DFT results

Compound  Symmetry  Case  Functional  Remark  Result  lab value
gallium nitride  -  (10-10) surface plane, 8.4 Å film  DFT (LDA)  -  ionization potential 6.02 eV  GaN (P63mc): ionisation energy 7.5 eV (p-type; sum of electron affinity and band gap)
SnCd2Se2Te  No. 156  (11-20) surface plane, 8.4 Å film  DFT-PBEsol  -  mean distance to the nearest neighbour 2.699 Å; distance between the film's outermost nuclei 7.342 Å; shortest distance between two atoms 2.608 Å  -
NiAuCu2In2  P3m1  (11-20) surface, 6.6 Å film  DFT (LDA)  doubtful: it includes the strain energy of another functional's geometry  surface energy 1.43 J/m²  -
Sr2ZrSnO6  P4/mbm  -  DFT-PBEsol  -  mean electron effective mass 0.37 electron masses  -
zinc oxide  -  slab model of the (10-10) surface, about 14 Å thick, with Cd for the outermost Zn  DFT-PBE  -  computed band gap 0.44 eV  -
fluorite-type CoSi2  Fm-3m  neutral N interstitial, 24-atom cell, Co-rich  DFT-PBEsol  -  formation energy 1.40 eV  -
HfNbCN  No. 156  sulfur dopant on a nitrogen site (SN), 1 in 9  DFT-PBEsol  -  density of states within about 0.4 eV of the Fermi level 0.228 states/eV per atom  -
GaBO2S  Ima2  (010) surface, 9.0 Å film  HSE06@PBE  -  ionization potential 7.04 eV  -
WMo6  C2/m  -  PET-OMat-S (machine-learned potential)  -  lowest optical phonon at the zone centre (negative if imaginary) 108.9 cm⁻¹  -
W  Im-3m  -  DFT (LDA)  -  volume 15.4 Å³ per atom  volume 15.85 Å³/atom (298 K, diffraction)
B5P3As2  No. 160  neutral interstitial lithium atom (Li(i)), 40-atom cell, from the pure elements  SevenNet-0+D3(BJ) (machine-learned potential)  -  formation energy 0.26 eV  -
Ga2NAs  Pmn21  -  SevenNet-l3i5 (machine-learned potential)  -  volume 16.9 Å³ per atom  -
Hf2SnSiO8  No. 6  -  SCAN  doubtful: it includes the strain energy of another functional's geometry  energy of mixing from HfSnO4 and HfSiO4 in the Pmn21 structure 21.55 meV/atom  -
Cu2GaBS4  I-4  (100) surface, 12.7 Å film  DFT-PBEsol  -  ionization potential 5.50 eV  -
LiAgI2O6  No. 143  -  DFT-PBE  -  mean electronic relative permittivity 3.872; long-wavelength refractive index (mean over directions) 1.968; birefringence (extraordinary less ordinary index) -0.189  -
TiTaSi4  No. 22  (110) surface plane, 8.3 Å film  DFT-PBEsol  -  density of states within about 0.2 eV of the Fermi level 0.545 states/eV per atom  -
ordered Mg0.8Zn0.2O  No. 12  (100) surface plane, 4.3 Å film  DFT-PBEsol  -  ionization potential 4.39 eV  -
alpha-magnesium hydride  No. 136  (100) surface plane, 11.3 Å film  PET-MAD-S 1.6+D3(BJ) (machine-learned potential)  -  surface energy 0.81 J/m²  -
SiCO4  No. 3  neutral oxygen vacancy (VO) (site 2 of 6), 36-atom cell  DFT (r2SCAN)  -  computed widest gap near the Fermi level 5.660 eV; computed gap between filled and empty levels 5.660 eV  -
R8 silicon  -  antimony at a substitutional site (SbSi) (site 2 of 2), 1 in 32  DFT (r2SCAN)  -  lattice constant a 9.508 Å; lattice constant c 5.678 Å; mean distance from the doped site to its 4 nearest neighbours 2.627 Å; change in volume per atom 2.033 %  -
LaYTaNbO8  No. 5  -  DFT-PBE  doubtful: it includes the strain energy of another functional's geometry  formation energy -3.19 eV per atom  -
InGa2AlP4  No. 8  (010) surface plane, 7.9 Å film  DFT-PBE  -  mean distance to the nearest neighbour 2.380 Å; distance between the film's outermost nuclei 6.652 Å; shortest distance between two atoms 2.340 Å  -
Ba3Zr2O7  No. 139  neutral zirconium vacancy (VZr), 24-atom cell, from the pure elements  r2SCAN+rVV10  doubtful: it includes the strain energy of another functional's geometry  formation energy 17.06 eV  -
ordered Sn0.5Si0.5O2  No. 82  bismuth dopant on a silicon site (BiSi), 1 in 5  DFT (LDA)  -  net spin moment of the cell 1 μB; largest spin moment on one atom 0.191 μB  -
Hf3Ru3As2P  P3  Pb substituting for As (next to 3 Hf and 6 Ru), 1 in 6  DFT-PBE  doubtful: it includes the strain energy of another functional's geometry  substitution energy 2.68 eV  -
vanadium disulfide  No. 164  two-dimensional (2D) nanosheet, 1 layer  PBE+D3(BJ)  -  work function 5.43 eV  -
BiSbSe2Te  -  neutral Se vacancy (next to 2 Bi and 1 Sb) in a sheet, 20-atom cell  DFT-PBE  -  ionization potential 4.99 eV  -
GeSb2SeTe3  -  neutral tellurium on the selenium site (TeSe) in a sheet, 28-atom cell  DFT-PBEsol  doubtful  electron affinity 4.12 eV  -
calcite-type gallium borate  -  -  DFT-PBE  -  lattice constant a 4.632 Å; lattice constant c 14.43 Å  a = 4.566, c = 14.176 Å (100 K, diffraction)
Li4Mg2SiSn  No. 35  neutral silicon vacancy (VSi), 32-atom cell  LAK  doubtful: the moment doesn't fit the electron count, so bands are partly filled on this k-mesh  net spin moment of the cell 0.901 μB; largest spin moment on one atom 0.026 μB  -
WReS2Te2  Pm  sheet, 1 layer  PBE+D3(BJ)  doubtful  work function 3.94 eV  -
gallium phosphide  No. 156  tellurium dopant on a phosphorus site (TeP), 1 in 18  DFT-PBE  -  lattice constant a 3.934 Å; lattice constant c 6.398 Å; mean distance from the doped site to its 4 nearest neighbours 2.691 Å; change in volume per atom 2.775 %  -